First-principles data

| formula | symmetry | case | theory | remark | result | measured |
|---|---|---|---|---|---|---|
| hexagonal K3Sb | - | biaxial ε∥ = +1%, (0001) plane | DFT-PBEsol | without LO-TO splitting | highest zone-center phonon frequency 132 cm-1 | - |
| TiZrSr2O6 | #87 | biaxial ε∥ = -1.5%, (110) plane | DFT-PBEsol | - | volume 12 Å³/atom | - |
| AlLaFe2O6 | R3 | - | PET-OMat-S (machine-learned potential) | without LO-TO splitting | highest zone-center phonon frequency 664 cm-1 | - |
| SrBaF4 | #123 | biaxial ε∥ = +1%, (100) plane | PET-MAD-S 1.6 (machine-learned potential) | - | volume 18 Å³/atom | - |
| FePtPdNi | Pmmm | +0.75% biaxial strain in the (010) plane | DFT (LDA) | - | volume 13 Å³/atom | - |
| GeSiO4 | #30 | - | HSE06@PBE | - | computed band gap 5.3 eV | - |
| TaBiBa2O6 | #148 | - | DFT-PBEsol | - | mean electron effective mass 0.48 m_e | - |
| Mo3WS8 | #187 | +1.5% uniaxial deformation along [11-20] | PBE+D3(BJ) | doubtful | mean electron effective mass 0.63 m_e | - |
| SnC2Si9 | #143 | biaxial ε∥ = -2%, (0001) plane | PET-OMAD-S (machine-learned potential) | - | energy relative to the unstrained cell 11.33 meV/atom; mean in-plane stress, positive in tension -5.441 GPa | - |
| Sn3Ag5Co4 | #156 | - | MACE-MPA-0 (machine-learned potential) | - | formation energy 0.2 eV/atom | - |
| zinc-blende AlAs | F-43m | +1.5% biaxial strain in the (001) plane | DFT-PBEsol | - | volume 23 Å³/atom | unstrained AlAs (F-43m): volume = 22.67 Å³/atom (diffraction) |
| V2Ni | #225 | - | DFT (LDA) | - | density of states within about 0.2 eV of the Fermi level 1.743 states/eV per atom | - |